PBEsol gives the (100) surface of AgCo2Cu in I4/mmm (5.3 Å thick) a total magnetic moment per atom of 0.93 μ_B/atom. PET-OMat-S (machine-learned potential) gives a neutral sulfur monovacancy (V_S) in S2SiTe3Y6 in C2/m (36-atom supercell, elemental reference states) a formation energy of 4.53 eV. HISS gives the (001) surface of γ-MnO2 in C2/m (19.6 Å thick) (remark: not the ground state) a highest spin magnetic moment among all atomic sites of 2.799 μB. HSE06 predicts that a substitutional yttrium dopant (Y_Cr) (12-fold site) in A15 Cr (1-in-32 replacement) has an average DOS within approximately ±0.4 eV of the Fermi level of 0.578 states/eV per atom. vdW-DF2 gives the (10-11) surface of CaP2Zn2 in P-3m1 (12.3 Å thick) a theoretical lowest direct band-gap energy E_dir of 1.117 eV. BEEF-vdW predicts that Mn2Pt9Pd in P4/mmm has an average DOS within approximately ±0.4 eV of the Fermi level of 1.037 states/eV per atom, a spin polarisation in the vicinity of the Fermi level of 13.55 % and a highest spin magnetic moment among all atomic sites of 3.837 μB. PBEsol predicts that NNi8 in Fm-3m has an average DOS within approximately ±0.4 eV of the Fermi level of 1.515 states/eV per atom, a spin polarisation in the vicinity of the Fermi level of -32.86 % and a highest spin magnetic moment among all atomic sites of 0.629 μB. LDA predicts that Hf3InZn2 in P4/mmm has an average DOS within approximately ±0.4 eV of the Fermi level of 0.765 states/eV per atom. HISS+SOC predicts that the (11-20) surface of AuBrCa2O2 in R-3m (5.7 Å thick) has a theoretical lowest direct band-gap energy E_dir of 3.602 eV. LDA predicts that Ra substituting for Fr in FrScSe2 in P63/mmc (1 in 8) (remark: doubtful) has a total magnetic moment per cell of 0.000 μB and a highest spin magnetic moment among all atomic sites of 0.000 μB. vdW-DF3-opt2 gives AuIn2Ni2 in P4/mbm an average DOS within approximately ±0.2 eV of the Fermi level of 0.518 states/eV per atom. LDA predicts that the (11-20) surface of 15R-SZn (7.6 Å thick) (remark: doubtful: it includes the strain energy of another functional's geometry) has a γ_surf of 0.62 J m-2. r2SCAN predicts that chromium on the vanadium site (Cr_V) (site 1 of 3) in O8TiV3 in Pm (1-in-6 replacement) (remark: doubtful) has a ΔE_sub of 1.48 eV. HSE06 predicts that an isolated sheet of Cl4GeMn in C2/m (N = 2 layers) has a total magnetic moment per atom of 0.83 μ_B/atom. v2-sregTM predicts that the (100) surface of CaMnIrGe2 in I-4m2 (6.0 Å film) has a workfunction of 3.89 eV. r2SCAN predicts that a neutral nitrogen monovacancy (V_N) (next to 4 In) in AlAsIn2N2 in P3m1 (24-atom supercell) has an average outward movement of the atoms coordinating the defect site of -0.046 Å and a maximum displacement of a host atom from its unrelaxed position of 0.226 Å. BEEF-vdW predicts that the (111) surface of OSn2Ti6 in Fm-3m (14.3 Å thick) has an average DOS within approximately ±0.2 eV of the Fermi level of 1.323 states/eV per atom. DD-r²SCANH predicts that orthorhombic perovskite O3SrZr in Pnma has a median ħω of optical transitions of 11.06 eV. SCAN+rVV10 predicts that the (001) surface of GeO2 in C2/m (10.5 Å thick) has an ionisation energy of 8.76 eV. SCAN gives Mn2Ru4SbAs in P4/mmm (remark: doubtful: it includes the strain energy of another functional's geometry) an enthalpy of mixing ΔH_mix from the Fm-3m end members MnRu2Sb and MnRu2As of 10.46 meV/atom. r2SCAN predicts that AgGaHg2S2Se2 in Fmm2 has a formation energy per atom of -0.40 eV atom⁻¹. BLYP gives the (010) surface of YNbO4 in P2/c (16.2 Å film) (remark: doubtful: it includes the strain energy of another functional's geometry) a γ_surf of 1.06 J m-2. PBEsol gives the (11-20) surface of As3B5PSb in R3m (5.1 Å thick) a γ_surf of 1.54 J m-2. HSE06 gives the (11-20) surface of IrO3 in R-3c (4.8 Å thick) a theoretical energy band gap of 0.00 eV. PBEsol gives nitrogen on the oxygen site (N_O) in Al2OSc6 in Fm-3m (1-in-4 replacement) an average DOS within approximately ±0.4 eV of the Fermi level of 0.908 states/eV per atom. PBEsol predicts that Ca2SrZn2 in Cmmm has a compression modulus of 26 GPa. r2SCAN predicts that the (100) surface of As4Mg2SiSn in I-4 (15.0 Å thick) has a theoretical lowest direct band-gap energy E_dir of 1.344 eV. r2SCAN predicts that the (001) surface of ordered Ge0.5Si0.5O2 in P-421m (5.6 Å thick) has an ionisation energy of 8.38 eV. WC predicts that indium on the aluminum site (In_Al) in AlAsBa2Pd6 in R-3m (1-in-4 replacement) has an average DOS within approximately ±0.4 eV of the Fermi level of 0.372 states/eV per atom. PBEsol predicts that sulfur on the oxygen site (S_O) (site 1 of 2) in IrO6Sr3 in R-3 (1-in-24 replacement) (remark: not the ground state) has a theoretical E_gap (HOMO-LUMO) of 0.077 eV. PBEsol gives a (100)-oriented slab of AuPd (t_film ≈ 9 Å, surface ∥ parent {0001}_hex, Ag replacing the outermost Au) an average nearest-neighbor distance of 2.771 Å, a distance between the outermost atomic planes of 7.032 Å and a nearest-neighbour distance from a substitution site to the rest of the slab of 2.780 Å. PBEsol gives rutile O2V a cell volume per atom of 9.6 Å³/atom. As measured, it has a volume of 9.77 Å³/atom (diffraction).